Simulation summary

barium zirconium borate (BaZr(BO3)2) (P-31c)
functional: DFT-r2SCAN
heat of formation: -3.17 eV/atom

A-site-ordered perovskite Fe4Cu3LaO12
functional: r2SCAN+U
average volume per atom: 10.2 Å^3/atom
experiment: volume 10.21 Å³/atom (100 K, diffraction)

TlInS2-II (R-3m)
functional: DFT-HSE06
calculated E_g (direct): 1.90 eV
experiment: TlInS2 (layered, C2/c): smallest direct gap 2.58 eV (10 K, absorption and reflection spectroscopy)

Eu-Ni-Ir compound EuNiIr (Imma)
functional: r2SCAN+U, with Eu²⁺ and U = 5 eV
r2SCAN+U energy of the lowest unoccupied 4f state: 8.7 eV
position of the highest occupied 4f level (r2SCAN+U): -0.9 eV

silver ruthenium oxide (AgRuO3) (R-3c)
functional: r2SCAN+rVV10
mass density: 6.82 g cm⁻³
formation energy ΔE_cp relative to the most competing phases: -8 meV per atom
cohesive energy (E_coh): 4.51 eV/atom

UCs2I4Br2 (I4/mmm)
functional: r2SCAN+rVV10
largest atomic magnetic moment: 2.01 Bohr magnetons
J_s: 0.00 T
magnetic energy difference ΔE = E_other − E_FM (lowest-energy other order): -1.1 meV per magnetic atom

lithium ruthenium niobium oxide (Li2RuNbO6) (R3)
functional: DFT-r2SCAN
calculated bandgap energy: 1.23 eV

lutetium tungsten nitride (LuWN3) (R3c), gap: HSE06, wavelength: 589, thickness: 500
functional: r2SCAN+rVV10 with independent particles and HSE06's gap, at long wavelengths
long-wavelength refractive index (IPA): 3.19
Δn(ω→0) in the IPA: 0.417

iridium osmium oxide (IrOsO4) (I4_1md)
functional: DFT-PBEsol
mass density: 11.74 g cm⁻³
density of states at the Fermi level: 0.44 per eV per atom

Rh-Cu-Zn compound RhCuZn2 (P4/mmm)
functional: DFT-r2SCAN
heat of formation: -0.36 eV/atom

V2OF5 (C2)
functional: r2SCAN+U
heat of formation: -3.03 eV/atom

cesium copper chloride (Cs6Cu3Cl10) (Fmmm)
functional: r2SCAN+rVV10
remark: the magnetic order is undecided
largest atomic magnetic moment: 0.39 Bohr magnetons
J_s: 0.02 T
magnetic energy difference ΔE = E_other − E_FM (lowest-energy other order): 0.0 meV per magnetic atom

TlThF5 (P-1)
functional: DD-r2SCANH with spin-orbit coupling
DD-r2SCANH minimum direct gap minus fundamental gap: 0.07 eV

La6Mn4P4O7 (P-4m2)
functional: DFT-r2SCAN
calculated bandgap energy: 0.95 eV

titanium difluoride (TiF2) (Fm-3m)
functional: DFT-r2SCAN
average volume per atom: 11.3 Å^3/atom
experiment: volume 11.42 Å³/atom (diffraction)

rubidium silver sulfide (RbAg5S3) (P4/nbm)
functional: DFT-HSE06
calculated E_g (direct): 0.51 eV

actinium manganese palladium oxide (Ac2MnPdO6) (R-3)
functional: r2SCAN+U
average volume per atom: 13.1 Å^3/atom

lithium manganese rhenium oxide (Li2MnReO6) (R3)
functional: DFT-r2SCAN
mass density: 6.08 g cm⁻³
formation energy ΔE_cp relative to the most competing phases: 75 meV per atom
cohesive energy (E_coh): 5.10 eV/atom

sodium iron gold oxide (Na4FeAu3O8) (C2/m)
functional: r2SCAN+U
heat of formation: -1.11 eV/atom

Sr3Sc2O5Br2 (I4/mmm)
functional: r2SCAN+rVV10
bulk modulus B: 65 GPa

SrRu4Rh2As4 (Amm2)
functional: DFT-PBE
magnetization M: 0.00 μB per atom

YMnFeO4 (P2/m)
functional: r2SCAN+U
magnetization M: 0.00 μB per atom

lithium zirconium titanium oxide (Li4ZrTiO6) (C2)
functional: G0W0 from r2SCAN
calculated E_g,dir − E_g (G0W0, no excitonic effects): 0.00 eV

Nb-Ni-Os compound Nb5Ni2Os11 (Cmmm)
functional: DFT-r2SCAN
magnetization M: 0.00 μB per atom